Computed values

[PBEsol0] t-zirconia, +1.5% [100]/[001] shear strain: computed smallest valence-to-conduction band gap at the same k-point = 6.492 eV [expt.: ZrO2 (tetragonal, P42/nmc): smallest direct gap = 5.87 eV (film, nanostructure, 5 nm layers in Al2O3 nanolaminate, Al2O3 absorption subtracted, optical transmission and reflection)]
[AK13] ScCu₃Ga₂O₆ in P3̄m1, No. 164, at the lattice parameters of ScCu₃In₂O₆: computed smallest valence-to-conduction band gap at the same k-point = 1.363 eV
[r2SCAN+D3(BJ)] BSeF in P3m1, No. 156: computed smallest valence-to-conduction band gap at the same k-point = 4.441 eV
[GW (G₀W₀@HSE06)] thallium bismuth sulfide in R3m, No. 160: computed smallest valence-to-conduction band gap at the same k-point = 1.394 eV [expt.: TlBiS2 (R-3m): band gap = 0.4 eV]
[HSE06] calcium nitride in P3̄m1, No. 164, -2.4% (101̄0) biaxial strain: computed smallest valence-to-conduction band gap at the same k-point = 2.979 eV, strain energy = 2.872 meV/atom, direction-averaged in-plane stress σip (positive for tension) = -1.049 GPa [expt.: unstrained Ca3N2 (α, anti-bixbyite, Ia-3): band gap = 1.55 eV]
[HSE06] TlF in P4/nmm, at 2 GPa: computed smallest valence-to-conduction band gap at the same k-point = 3.668 eV
[HSE06] AgCu₂PS₄ in Pmn2₁, No. 31, +2.4% axial strain along [010] at fixed cross-section: computed smallest valence-to-conduction band gap at the same k-point = 2.491 eV
[DSH] CsCaLaBr₆ in P312, No. 149: computed smallest valence-to-conduction band gap at the same k-point = 7.947 eV
[r2SCAN0] In5AlAs6 in Pmm2: computed smallest valence-to-conduction band gap at the same k-point = 1.492 eV
[CAM-B3LYP] Al₂B₄N₃P₃ in C222, No. 21: computed smallest valence-to-conduction band gap at the same k-point = 4.339 eV
[LDA] RbNa₂YCl₆ in R3, No. 146: computed smallest valence-to-conduction band gap at the same k-point = 5.160 eV
[MVS] Ga₃AlAsSb₃ in P3m1, No. 156, uniaxial [112̄0] strain of -3%: computed smallest valence-to-conduction band gap at the same k-point = 0.312 eV
[HSE06] CuAgGa₂Br₈ in C2, No. 5: computed smallest valence-to-conduction band gap at the same k-point = 3.454 eV
[HSE06] indium phosphate in Cmmm, No. 65, +3.6% [010]/[100] shear strain: computed smallest valence-to-conduction band gap at the same k-point = 3.164 eV, strain energy = 2.055 meV/atom, shear stress τ = 1.880 GPa
[r2SCAN+SOC] bismuth niobate in C2, No. 5, at the lattice parameters of BiVO₄: computed smallest valence-to-conduction band gap at the same k-point = 3.404 eV [expt.: unstrained BiNbO4 (P-1): band gap = 3.36 eV (powder, diffuse reflectance)]
[HSE06] cubic boron arsenide in F4̄3m, No. 216, under 3 GPa pressure: computed smallest valence-to-conduction band gap at the same k-point = 4.154 eV [expt.: BAs (F-43m) at ambient pressure: smallest direct gap = 4.12 eV (298 K, ellipsometry)]
[HSE06] TiZnRhGa in I4̄m2, No. 119: computed smallest valence-to-conduction band gap at the same k-point = 1.403 eV
[DD-RSH-CAM] ordered Mg₀.₂₅Zn₀.₇₅Te in P4̄3m, No. 215: computed smallest valence-to-conduction band gap at the same k-point = 2.714 eV [expt.: Mg0.25Zn0.75Te (alloy, F-43m): band gap = 2.4 eV (UV-vis-NIR transmittance)]
[HSE06] CdZnSSe in R3m, No. 160: computed smallest valence-to-conduction band gap at the same k-point = 2.202 eV [expt.: Cd0.5Zn0.5S0.5Se0.5 (wurtzite, P63mc): band gap = 2.45 eV (film, 300 K, optical transmission)]
[r2SCAN+D3(BJ)] Sr₂H₂BrI in P4mm, No. 99: computed smallest valence-to-conduction band gap at the same k-point = 4.014 eV
[r2SCAN+SOC] Rb₂PoCl₆ in Fm3̄m, No. 225: computed smallest valence-to-conduction band gap at the same k-point = 2.787 eV
[PBEsol0] BaSe2 in I4/mcm: computed smallest valence-to-conduction band gap at the same k-point = 2.973 eV
[HSE06] In₂Ga₃P₄Sb in R3m, No. 160, -1.6% (0001) biaxial strain: computed smallest valence-to-conduction band gap at the same k-point = 0.378 eV, strain energy = 6.179 meV/atom, direction-averaged in-plane stress σip (positive for tension) = -2.618 GPa
[B1WC] HgZn₃SeTe₃ in P3m1, No. 156: computed smallest valence-to-conduction band gap at the same k-point = 0.725 eV
[LDA (VWN)] 2H-MoTe2 in P63/mmc, +4.5% shear strain between [1-100] and [0001]: computed smallest valence-to-conduction band gap at the same k-point = 0.995 eV [expt.: unstrained MoTe2 (P63/mmc): smallest direct gap = 1.06 eV (spectroscopic ellipsometry)]
[HSE06] TeSe₃O₁₂ in P2, No. 3: computed smallest valence-to-conduction band gap at the same k-point = 2.816 eV
[PBEsol0] In₂CdF₄ in I4/mmm, No. 139, +3.6% (001) biaxial strain: computed smallest valence-to-conduction band gap at the same k-point = 2.456 eV
[HSE06] zinc metagermanate in Amm2, No. 38, +3% axial strain along [010] at fixed cross-section: computed smallest valence-to-conduction band gap at the same k-point = 3.221 eV
[PBEsol] SnC₅Si₂ in I4̄, No. 82: computed smallest valence-to-conduction band gap at the same k-point = 0.853 eV
[DD-r2SCANH] CN in Pnnm, No. 58: computed smallest valence-to-conduction band gap at the same k-point = 6.481 eV
[HSE06] Ba2Mg2P2O in I4/mmm: computed smallest valence-to-conduction band gap at the same k-point = 1.118 eV
[PBEsol] open-framework silicon (Si24) in Cmcm, No. 63, under biaxial strain of +1% in the (010) plane, other dimensions fixed: computed smallest valence-to-conduction band gap at the same k-point = 0.504 eV [expt.: unstrained Si (Cmcm): smallest direct gap = 1.51 eV (single crystal, optical absorption)]